{"compound": "Cu2 O5 Sc2", "space_group": "Pna21, No. 33", "method": "r2SCAN+U", "volume per atom [Å3/atom]": 11.2, "expt.": "volume 11.26 Å³/atom (diffraction)"}
{"compound": "(111)-oriented Pd2 Sb1 Te3 surface", "space_group": "Cm, No. 8", "system": "sites: 1", "method": "RPA, on RPBE's structures", "E_ads(O) from the RPA [eV]": 1.53}
{"compound": "RhIrPt", "space_group": "P-3m1", "method": "DFT-r2SCAN", "compression modulus [GPa]": 306}
{"compound": "(101)-oriented CrB-type MnB surface", "method": "DFT-PBEsol", "electron work function [eV]": 5.11}